Simulation summary

According to PBEsol+SOC, monoclinic VAu4 (C2/m) has an electronic DOS in a window of about ±0.4 eV centered on the Fermi energy of 0.778 states/eV per atom, a highest spin moment of any atom of 2.006 μB and a magnitude of the largest atomic orbital magnetic moment of 0.076 μB. In experiments on VAu4 (I4/m), the ordered moment is 1 μB (for V, pulsed-field magnetization).
According to r2SCAN-L, TiPtS4 (I41md) has an electronic DOS in a window of about ±0.4 eV centered on the Fermi energy of 0.515 states/eV per atom.
At the PBEsol level, NbCoGe (Pnma) shows an electronic DOS in a window of about ±0.4 eV centered on the Fermi energy of 0.611 states/eV per atom.
According to PBEsol, monoclinic La3GeS2 (C2/c) has an electronic DOS in a window of about ±0.4 eV centered on the Fermi energy of 0.372 states/eV per atom and an energy per atom referenced to the Immm atomic arrangement of -0.728 meV per atom.
According to HSE06, Sn5Se6 (C2/m) has an electronic DOS in a window of about ±0.4 eV centered on the Fermi energy of 0.337 states/eV per atom.
At the r2SCAN level, tetragonal Ca3V2O7 (I4/mmm) shows an electronic DOS in a window of about ±0.4 eV centered on the Fermi energy of 0.294 states/eV per atom.
According to r2SCAN+SOC, orthorhombic Sr2Cu2O5 (Pbam) has an electronic DOS in a window of about ±0.4 eV centered on the Fermi energy of 0.466 states/eV per atom.
At the optB86b-vdW level, Ti8AgPdZn2 (I4/mmm) (+1% uniaxial strain along [001]) shows an electronic DOS in a window of about ±0.4 eV centered on the Fermi energy of 0.820 states/eV per atom.
At the HSE06 level, rhombohedral ZrTi6Sn4 (R-3m) (+2% biaxial strain in the (0001) plane) shows an electronic DOS in a window of about ±0.4 eV centered on the Fermi energy of 0.686 states/eV per atom.
According to vdW-DF-cx, orthorhombic Zn5Ir6Al (Immm) (+2% uniaxial strain along [100]) has an electronic DOS in a window of about ±0.4 eV centered on the Fermi energy of 0.733 states/eV per atom.
At the LDA (VWN) level, trigonal IrNi3Ru6Al2 (P3m1) shows an electronic DOS in a window of about ±0.4 eV centered on the Fermi energy of 1.247 states/eV per atom.
At the PBEsol level, Sc6CuTeSe (P-6) shows an electronic DOS in a window of about ±0.4 eV centered on the Fermi energy of 1.117 states/eV per atom.
At the PBEsol level, HfZr3Mo2Si4 (Imma) shows an electronic DOS in a window of about ±0.4 eV centered on the Fermi energy of 0.400 states/eV per atom and an energy per atom referenced to the Amm2 atomic arrangement of 0.074 meV per atom.
According to rev-vdW-DF2, hexagonal Co2Ga2S5 (P6_3/mmc) (on the lattice of Fe2Ga2S5) has an electronic DOS in a window of about ±0.4 eV centered on the Fermi energy of 0.422 states/eV per atom, a spin polarization ratio near the Fermi energy of 9.55 % and a highest spin moment of any atom of 0.649 μB.
According to GAM, PtIrNiSi3 (Pm) has an electronic DOS in a window of about ±0.4 eV centered on the Fermi energy of 0.221 states/eV per atom.
According to HSE06, hexagonal UFe6Ge6 (P6/mmm) has an electronic DOS in a window of about ±0.4 eV centered on the Fermi energy of 0.307 states/eV per atom, a spin polarization ratio near the Fermi energy of -8.18 % and a highest spin moment of any atom of 2.933 μB.
According to r2SCAN+SOC, orthorhombic YLu2Sc3Pd6 (Immm) (+1% uniaxial strain along [001]) has an electronic DOS in a window of about ±0.4 eV centered on the Fermi energy of 0.599 states/eV per atom.
At the PBEsol level, tetragonal CoPtNi3Al5 (I4mm) shows an electronic DOS in a window of about ±0.4 eV centered on the Fermi energy of 0.505 states/eV per atom and a ΔE relative to the P4mm ordered structure (18% unlike pairs) of 5.803 meV per atom.
At the MVS level, Ta2MoPd9 (P4/mmm) (+1.2% biaxial strain in the (001) plane) shows an electronic DOS in a window of about ±0.4 eV centered on the Fermi energy of 0.669 states/eV per atom, a spin polarization ratio near the Fermi energy of 38.78 % and a highest spin moment of any atom of 2.746 μB.
According to SOGGA, tetragonal La2RuGa10 (I4/mmm) has an electronic DOS in a window of about ±0.4 eV centered on the Fermi energy of 0.362 states/eV per atom.
According to OFR2, rhombohedral Mo3MnSe8 (R-3m) has an electronic DOS in a window of about ±0.4 eV centered on the Fermi energy of 0.586 states/eV per atom, a spin polarization ratio near the Fermi energy of 15.55 % and a highest spin moment of any atom of 3.099 μB.
According to SG4, monoclinic Ag8In2Sb (C2/m) has an electronic DOS in a window of about ±0.4 eV centered on the Fermi energy of 0.260 states/eV per atom.
According to LDA, monoclinic Ti7C2N5 (C2/m) has an electronic DOS in a window of about ±0.4 eV centered on the Fermi energy of 0.355 states/eV per atom.
According to r2SCAN+rVV10+SOC, tetragonal Zr4Ta4TeSe3 (I4mm) has an electronic DOS in a window of about ±0.4 eV centered on the Fermi energy of 0.577 states/eV per atom.